compound; symmetry; case; functional; remark; atomic volume [Å³ per atom]; observed
La₄PdPt₃Si₄; #5; (001)-plane biaxial strain: +1%; DFT-PBEsol; -; 21.8; -
TiPt₂Al; #123; -; DFT-PBEsol; -; 14.6; -
CdPb₃SSe₃; #71; ordered, space group Imm2, 42% unlike pairs; DFT-r2SCAN; -; 27.4; -
BeZnTe₂; #115; (001)-plane biaxial strain: +0.75%; WC; -; 25.0; -
Rh₂NiCuAl₄; #38; under 5 GPa pressure; DFT-PBEsol; -; 12.5; -
Mg₂CdZnTe₄; #25; -; DFT-PBEsol; -; 32.2; -
La2Ni2O5; C2/c; at 2 GPa; DFT-r2SCAN; -; 12.4; -
C₂HgN₂; #122; under 6 GPa pressure; PET-OMat-S+D3(BJ) (machine-learned potential); -; 15.9; C2HgN2 (I-42d) at ambient pressure: volume = 20.64 Å³/atom (diffraction)
Sr₂Cu₃O₅; #65; +1.6% strain applied along the [100] axis; r2SCAN+SOC; -; 13.2; -
La₅Nb₂O₁₂; #12; +1.5% strain applied along the [100] axis; DFT-PBEsol; -; 15.3; -
C₉H₁₁ClN₂O; #2; -; HSE06+D3; -; 10.0; volume = 10.41 Å³/atom (293 K, diffraction)
InSbTe₃; #36; -; SevenNet-l3i5+D3(BJ) (machine-learned potential); -; 31.6; -
CuPN2; I-42d; +0.8% biaxial strain in the (100) plane; PET-OMat-S (machine-learned potential); -; 9.8; -
Sc₂NiAl₃; #166; -; DFT-r2SCAN; -; 16.6; -
Li₇Nb₁₂O₂₄; #2; -; DFT-r2SCAN; -; 10.9; -
Sr₆N₂BiAs; #225; -; DFT-PBEsol; -; 26.8; -
hexagonal La₂O₃; #164; +2% strain applied along the [112̄0] axis; DFT-PBEsol; -; 16.0; unstrained La2O3 (Ia-3): volume = 18.62 Å³/atom (diffraction)
P₂S₃; #62; -; r2SCAN+D3(BJ); -; 20.3; -
Zn2SiO4; I-42d; at 2.5 GPa; DFT-r2SCAN; -; 11.2; Zn2SiO4 (R-3) at ambient pressure: volume = 12.42 Å³/atom (diffraction)
CsRbIrCl₄Br₂; #119; -; MACE-MPA-0 (machine-learned potential); -; 33.3; -
HgSnGePAs; #6; -; optB86b-vdW; -; 24.9; -
Sb4Al3PAs6; R3m; -; SevenNet-0 (machine-learned potential); doubtful: it relaxed to a cell whose proportions differ from the given one's by over 8%; 28.6; -
C₂HCl₅; #62; under 1 GPa pressure; HSE06+D3; -; 20.3; -
PbZnTe₂; #160; (0001)-plane biaxial strain: +1%; DFT (LDA); -; 33.1; -